Simulation summary

AgScSeS (R3m, No. 160) by PET-OMAD-S (machine-learned potential) => formation energy per atom -1.1 eV/atom
CoNi3Se4 (P-43m, No. 215), -0.5% (110) biaxial strain by DFT (PBEsol) => ρ_calc 6.493 g/cm³, mean NN distance 2.288 Å, shortest Se nearest-neighbour distance 2.280 Å, longest center-to-vertex distance in the Se coordination polyhedron 2.336 Å, strain along the (110) plane normal 0.457 %
KRb2Ag3O6 (C2/m, No. 12), 33% unlike-species pairs, C2/m ordering by DFT (PBEsol) => energy relative to the ordered P2/m structure 0.462 meV atom⁻¹
Li2SrO2 (P-3m1) by DFT (PBEsol) => formation energy per atom -2.2 eV/atom
stannic sulfide, 2D sheet, both in-plane lattice constants changed by +2.4% by GLLB-SC => directionally averaged hole effective mass (harmonic mean) 0.561 m₀
Al4Zr3C6 (R-3m, No. 166) by DFT (PBEsol) => density of states within about 0.4 eV of the Fermi energy 0.167 states/eV per atom
ferroelectric lithium metaniobate (R3c, No. 161), strained +2.25% in shear between [0001] and [11-20] by DD-r2SCANH => computed band-gap energy 5.6 eV [experiment: unstrained LiNbO3 (R3c): optical gap = 3.85 eV (optical absorption)]
ordered Cd0.5Zn0.5Se0.25Te0.75 (Amm2, No. 38) by DFT (PBEsol) => formation energy per atom -0.4 eV/atom
SiSn (F-43m), +1.5% biaxial strain in the (111) plane, other dimensions held by DFT (r2SCAN) => mean NN distance 2.618 Å, shortest Si nearest-neighbour distance 2.618 Å, longest center-to-vertex distance in the Si coordination polyhedron 2.635 Å
C16H20Te2 (P-1) by rVV10 (remark: without LO-TO splitting) => highest Γ-point phonon frequency 3127 1/cm
SnAu (Pm-3m, No. 221) by DFT (PBEsol) => density of states within about 0.2 eV of the Fermi energy 0.418 states/eV per atom, average Fermi velocity 12.49 10⁵ m/s, G_VRH 5.62 GPa, Young's modulus (Voigt–Reuss–Hill average) 16.53 GPa, energy relative to the P63/mmc phase 151.3 meV atom⁻¹, ν_VRH 0.470 [experiment: SnAu (P63/mmc): Young's modulus = 71 GPa (resonance); SnAu (δ, P63/mmc): Poisson's ratio = 0.3 (bulk specimen, resonance)]
Ga5H9 (I4mm, No. 107), 1 GPa by HSEsol => computed minimum vertical band gap 3.137 eV, median optical excitation energy 5.987 eV
TiNi2Pt (P4/mmm, No. 123) by SevenNet-0 (machine-learned potential) => bulk elastic modulus 179 GPa
Nb2Rh (Fmmm) by PBEsol+DMFT => long-time d-shell moment in the paramagnet (maximum over sites) 0.088 Bohr magnetons, instantaneous d-shell moment (maximum over sites) 1.734 Bohr magnetons, m*/m_band 1.127
Ga2CrTeO8 (Cmmm), +1.2% biaxial strain in the (001) plane by LAK => largest local spin magnetic moment μ_spin 2.182 Bohr magnetons
Ti3VTe6 (R-3, No. 148) by DFT (r2SCAN) => magnetization M 0.5 μB/atom